r2SCAN+U run on tetragonal PtTiO₄ (I4₁md, no. 109) finished: heat of formation = -2.00 eV atom⁻¹
r2SCAN+rVV10 run on triclinic BiAl₂SbP₂TeS₈ (P1, no. 1) finished: heat of formation = -0.47 eV atom⁻¹
HSEsol run on monoclinic ordered ZnI₂.₅Cl₀.₅ (C2, no. 5) finished: heat of formation = -0.64 eV atom⁻¹
r2SCAN+rVV10 run on WZ InAs finished: heat of formation = -0.35 eV atom⁻¹ [observed: InAs (F-43m): formation enthalpy = -57.8 kJ/mol]
r2SCAN+rVV10 run on Hg3ZnS4 (I-42m) finished: heat of formation = -0.39 eV atom⁻¹
r²SCAN run on orthorhombic KSiAsTe (Pca2₁, no. 29) finished: heat of formation = -0.54 eV atom⁻¹
r²SCAN run on Na2GdYSe4 (R-3m) finished: heat of formation = -1.98 eV atom⁻¹
r²SCAN run on B2 ZrCo finished: heat of formation = -0.32 eV atom⁻¹ [observed: formation enthalpy = -71.6 kJ/mol (298 K, direct synthesis calorimetry)]
r2SCAN+U run on monoclinic Li₂FeAuO₄ (P2/m, no. 10) finished: heat of formation = -1.36 eV atom⁻¹
r²SCAN run on BaTh2GeNb2O12 (C2/c) finished: heat of formation = -3.22 eV atom⁻¹
r²SCAN run on orthorhombic Ca₇Si₃O (Cmcm, no. 63) finished: heat of formation = -0.92 eV atom⁻¹
r2SCAN+rVV10 run on tetragonal MgGa₂SnAs₄ (I4̄, no. 82) finished: heat of formation = -0.40 eV atom⁻¹
r²SCAN run on monoclinic Cs₂GeO₃ (C2/m, no. 12) finished: heat of formation = -1.89 eV atom⁻¹
r²SCAN run on ZrCuPS (P3m1) finished: heat of formation = -1.16 eV atom⁻¹
HSE run on monoclinic Bi₁₄O₂₀(SO₄) (Cm, no. 8) finished: heat of formation = -1.18 eV atom⁻¹
r²SCAN run on rhombohedral PbTi₂SnO₆ (R3m, no. 160) finished: heat of formation = -2.49 eV atom⁻¹